Calculated properties

When antifluorite potassium monoxide is calculated with DFT-r2SCAN, the calculated smallest direct gap is 2.776 eV. When titanium(IV) oxide in #180 ((11-20)-plane biaxial strain: -3%) is calculated with SevenNet-0 (machine-learned potential), the energy relative to the unstrained cell is 8.223 meV/atom and the mean in-plane stress, positive in tension is -2.231 GPa. Measurements on unstrained Ni3Co (alloy, Fm-3m) find an ordered moment of 1.9 μB (for Co, neutron diffuse scattering). We ran vdW-DF-cx on Ni3Co in #65 ((001)-plane biaxial strain: -1%) and found that its density of states within about 0.2 eV of the Fermi level is 1.373 states/eV per atom, its mean Fermi velocity is 2.427 10⁵ m/s, its spin polarisation near the Fermi level is -77.54 % and its largest spin moment on one atom is 1.629 μB. When SnReS2Te2 in #44 (+1% equibiaxial strain in (100), other strain components zero) is calculated with DFT-r2SCAN, the mean distance to the nearest neighbour is 2.538 Å, the shortest distance from Te to its first shell of neighbours is 2.763 Å and the longest distance from Te to its first shell of neighbours is 3.110 Å.